Task: estimate the HSE06 result for orthorhombic NaLi$_2$AgSe$_2$ [Ibam, orthorhombic].
Answer: calculated smallest valence-to-conduction band separation at the same k-point 3.48 eV, calculated density 3.85 g/cm^3 and ΔE vs. competing phases 23 meV atom⁻¹

Task: estimate the r2SCAN result for tetragonal FrUNbO$_6$ [P4$_1$, tetragonal].
Answer: calculated smallest valence-to-conduction band separation at the same k-point 2.24 eV

Task: estimate the r²SCAN+rVV10 result for trigonal SrMg$_2$Sb$_2$ [P-3m1, trigonal].
Answer: calculated smallest valence-to-conduction band separation at the same k-point 2.11 eV

Q: What does HSE06 give for rhombohedral BaZrCl$_6$ [R-3, rhombohedral]?
A: The calculated smallest valence-to-conduction band separation at the same k-point is 5.02 eV.

Task: estimate the HSE06 result for InTe [C2/m].
Answer: calculated smallest valence-to-conduction band separation at the same k-point 1.58 eV
When InTe (tetragonal TlSe-type, I4/mcm) is measured, the band gap is 0.4 eV (77 K, scanning tunnelling spectroscopy).

Q: What does r²SCAN+rVV10 give for orthorhombic BaSiO$_3$ [Pnma, orthorhombic]?
A: The calculated smallest valence-to-conduction band separation at the same k-point is 4.25 eV.

Task: estimate the HSE06 result for GeSeS [Pmmn].
Answer: calculated smallest valence-to-conduction band separation at the same k-point 1.34 eV

Q: What does HSE06 give for LaBN2 [Cmc21]?
A: The calculated smallest valence-to-conduction band separation at the same k-point is 3.25 eV.

Task: estimate the HSE06 result for rhombohedral Sr$_3$GeS$_4$ [R3m, rhombohedral].
Answer: calculated smallest valence-to-conduction band separation at the same k-point 1.93 eV

Task: estimate the HSE06 result for orthorhombic HgIF [Cmc2$_1$, orthorhombic].
Answer: calculated smallest valence-to-conduction band separation at the same k-point 2.93 eV

Task: estimate the HSE06 result for Rb2SrBeI6 [Cmc21].
Answer: calculated smallest valence-to-conduction band separation at the same k-point 4.88 eV

Q: What does r²SCAN+U give for triclinic Mn$_2$F$_5$ [P-1, triclinic]?
A: The calculated smallest valence-to-conduction band separation at the same k-point is 1.19 eV.

Q: What does HSE06 give for orthorhombic Ge$_2$AsP [Pnma, orthorhombic]?
A: The calculated smallest valence-to-conduction band separation at the same k-point is 0.40 eV.

Task: estimate the HSE06 result for hexagonal MoSeS [P-6m2, hexagonal].
Answer: calculated smallest valence-to-conduction band separation at the same k-point 1.08 eV

Q: What does HSE06 give for tetragonal SnMoO$_4$ [I4$_1$/a, tetragonal]?
A: The calculated smallest valence-to-conduction band separation at the same k-point is 2.65 eV.

Task: estimate the HSE06+D3 result for monoclinic Hg$_2$CdCl$_4$ [C2/m, monoclinic].
Answer: calculated smallest valence-to-conduction band separation at the same k-point 3.70 eV, calculated density 5.88 g/cm^3 and ΔE vs. competing phases 64 meV atom⁻¹

Q: What does HSE06 give for BeIBr [Cmmm]?
A: The calculated smallest valence-to-conduction band separation at the same k-point is 5.05 eV.

Task: estimate the HSE06 result for trigonal WMo$_2$Se$_2$S$_4$ [P3m1, trigonal].
Answer: calculated smallest valence-to-conduction band separation at the same k-point 0.97 eV

Task: estimate the HSE06 result for TlGeCl3 [R3c].
Answer: calculated smallest valence-to-conduction band separation at the same k-point 4.33 eV

Task: estimate the HSE06 result for orthorhombic InSeBr [Pmmn, orthorhombic].
Answer: calculated smallest valence-to-conduction band separation at the same k-point 1.79 eV

Task: estimate the HSE06 result for orthorhombic TlNbWO$_6$ [Ima2, orthorhombic].
Answer: calculated smallest valence-to-conduction band separation at the same k-point 4.35 eV

Task: estimate the HSE06 result for beta-NaS.
Answer: calculated smallest valence-to-conduction band separation at the same k-point 2.34 eV

Q: What does HSE06 give for tetragonal Cs$_4$(N$_3$)$_3$Br [P4/mbm, tetragonal]?
A: The calculated smallest valence-to-conduction band separation at the same k-point is 5.31 eV.

Task: estimate the HSE06 result for orthorhombic K$_2$ZnO$_2$ [Ibam, orthorhombic].
Answer: calculated smallest valence-to-conduction band separation at the same k-point 3.72 eV

Q: What does HSE06 give for ScSbO3 [R3m]?
A: The calculated smallest valence-to-conduction band separation at the same k-point is 4.75 eV and the calculated E$_{gap}$ with SO coupling is 4.66 eV.

Task: estimate the HSE06 result for tetragonal MgBeS$_2$ [I-42d, tetragonal].
Answer: calculated smallest valence-to-conduction band separation at the same k-point 4.18 eV

Q: What does HSE06 give for triclinic CsBrCl$_4$ [P-1, triclinic]?
A: The calculated smallest valence-to-conduction band separation at the same k-point is 3.85 eV.

Task: estimate the HSE06 result for trigonal Li$_3$AcBi$_2$ [P-3m1, trigonal].
Answer: calculated smallest valence-to-conduction band separation at the same k-point 1.17 eV

Q: What does r2SCAN give for tetragonal Pt$_4$SeS$_3$ [I-42m, tetragonal]?
A: The calculated smallest valence-to-conduction band separation at the same k-point is 0.65 eV.

Task: estimate the HSE06 result for tetragonal CsTaO$_3$ [P4mm, tetragonal].
Answer: calculated smallest valence-to-conduction band separation at the same k-point 4.13 eV and calculated density 6.60 g/cm^3

Task: estimate the HSE06 result for trigonal NaLiCd$_2$Sb$_2$ [P3m1, trigonal].
Answer: calculated smallest valence-to-conduction band separation at the same k-point 0.50 eV

Q: What does r2SCAN give for monoclinic Li$_4$ZnO$_3$ [C2, monoclinic]?
A: The calculated smallest valence-to-conduction band separation at the same k-point is 3.63 eV.